compound; space group; system; functional; remark; result; experiment
LuTe; P63/mmc; -; PET-OMAD-S (machine-learned potential); -; mean atomic volume 27 Å³/atom; LuTe (Fm-3m): volume = 26.48 Å³/atom (diffraction)
rock-salt indium(III) nitride; Fm-3m; (001) slab, 18.6 Å film; DFT-LDA; doubtful; electron work function 4.6 eV; -
Co3Al4; C2/m; (001) surface, 9.0 Å film; DFT (PBEsol); -; electronic DOS in a window of about ±0.2 eV centered on the Fermi energy 1.048 states/eV per atom; -
W2S3Se; P3m1; neutral W-on-Se antisite, 24-atom cell; HSE06 hybrid DFT; -; "net spin magnetisation per cell 2 μB; largest on-site spin moment 1.720 μB"; -
Zn2TeSe; P-4m2; neutral Te vacancy (V_Te), 32-atom cell, from the pure elements; PET-OMat-S+D3(BJ) (machine-learned potential); -; E_form 2.9 eV; -
WSSe; P-3m1; two-dimensional structure, 1 layer; DFT-LDA; doubtful; electron effective mass m* 0.30 m_0; -
AgCu5Sn2; Amm2; Co substituting for Cu (Co_Cu) (site 1 of 3), 1 in 20; r2SCAN meta-GGA; doubtful: it includes the strain energy of another functional's geometry; substitution energy E_sub 0.7 eV; -
TiNbRu4Al2; R-3m; (10-10) surface, 3.7 Å film; DFT (PBE); -; electron work function 4.2 eV; -
Ti2N2ClBr; -; two-dimensional structure; DFT (PBE); doubtful; ionization potential 6.2 eV; -
Ga4Te2SeS; Pm; sheet, 1 layer; r2SCAN meta-GGA; -; calculated E_gap 1.8 eV; -
In4GaP2As3; Imm2; (100) slab, 8.5 Å film; PBE+D3; -; ionization potential 5.0 eV; -
HfNb2CN2; P-3m1; -; DFT (PBE); -; electronic DOS in a window of about ±0.4 eV centered on the Fermi energy 0.356 states/eV per atom; -
CdZn4S3Te2; R3m; -; HSE06 hybrid DFT; -; calculated minimum vertical band gap 1.252 eV; -
CoNiGeSi; Pmc2_1; -; DFT (PBE); -; electronic DOS in a window of about ±0.2 eV centered on the Fermi energy 0.347 states/eV per atom; -
ZnSnBr6; R3; two-dimensional structure, 1 layer; PBE+D3(BJ); -; "mean nearest-neighbor separation 2.633 Å; separation of the outermost nuclei along the surface normal 3.057 Å; unit cell dimension a 6.602 Å"; -
Al3P2As; P1; Se substituting for As (Se_As) (site 1 of 2), 1 in 4; SevenNet-0 (machine-learned potential); -; substitution energy E_sub -0.6 eV; -